When Ge2TeS2 [Cc] is calculated with PET-MAD-S 1.6 (machine-learned potential), the isotropic shear modulus μ (Hill approximation) is 5.49 GPa, the Hill-averaged Young's modulus is 13.57 GPa, the Poisson's ratio (Voigt–Reuss–Hill average) is 0.236, the longitudinal acoustic velocity (polycrystalline average) is 2.245 km s⁻¹, the transverse sound velocity vt of the polycrystalline aggregate is 1.320 km s⁻¹ and the Debye temperature from elastic constants is 132.5 K. When fluorite-type PtAl2 [Fm-3m] is calculated with LDA, the average volume per atom is 16.8 Å^3/atom. In experiments on it, the volume is 17.20 Å³/atom (diffraction). We ran r2SCAN+D3(BJ) on ordered Mo₀.₅W₀.₅S₂ [P-6m2] and found that its a-axis lattice constant is 3.168 angstrom, its unit cell dimension c is 12.38 angstrom, its density is 6.298 g/cc, its mean nearest-neighbor separation is 2.402 angstrom and its mean interatomic distance between sulfur and its 3 nearest neighbouring atoms is 2.402 angstrom. We ran r2SCAN on δ-WN [P-6m2] (sheared by +5.4% between the [1-100] and [11-20] axes) (remark: without LO-TO splitting) and found that its ω_max(Γ) is 479 cm⁻¹. We ran SevenNet-0 (machine-learned potential) on ordered AlSb₀.₆As₀.₄ [Cm] (+2.25% (001) biaxial strain, out-of-plane dimension fixed) (remark: without LO-TO splitting) and found that its ω_max(Γ) is 297 cm⁻¹. We ran PBEsol on Nb3Ru4Ir [I4/mmm] and found that its calculated band gap is 0.00 eV. We ran LDA on iridium platinum silicide (IrPt₃Si₈) [Pm-3m] and found that its bulk modulus B0 is 185 GPa. When Ni₃Pd intermetallic [Fmmm] is calculated with PBEsol+SOC, the D(E) averaged from about 0.4 eV below to about 0.4 eV above EF is 1.529 states/eV per atom, the largest local spin magnetic moment μ_spin is 0.698 Bohr magnetons and the maximum absolute m_orb over all atomic sites is 0.057 Bohr magnetons. When tin platinum sulfide (SnPtS₄) [P-3m1] is calculated with r2SCAN+D3(BJ), the effective mass of electrons is 0.45 m0. When RbKZnO2 [I4mm] is calculated with LDA (remark: without LO-TO splitting), the ω_max(Γ) is 773 cm⁻¹. We ran PBEsol on CuCNS [P63mc] (-1% biaxial strain in the (10-10) plane) and found that its average volume per atom is 16.5 Å^3/atom. As measured, unstrained CuCNS (Pbca) has a volume of 16.53 Å³/atom (diffraction). When Cu2Sc2SeSTe2 [C2] is calculated with HSE06, the calculated band gap is 0.44 eV. When MgLuY intermetallic [I4mm] (lattice fixed to that of MgLaY) is calculated with BEEF-vdW, the ⟨vF⟩ is 2.046 10⁵ m/s. We ran WC on Ag₂CuSbS₄ [I-42m] and found that its calculated band gap is 0.00 eV. When iron cobalt germanide (FeCo₂Ge) [P4/mmm] is calculated with HSE06, the total magnetic moment per atom is 1.50 μB/atom. When FeCo2Ge (Fm-3m) is measured, the saturation moment per atom is 1.525 μB (polycrystal, magnetometry). We ran DD-RSH-CAM on Na₂TlPSe₄ [I-42m] and found that its calculated Eg^dir is 3.286 eV.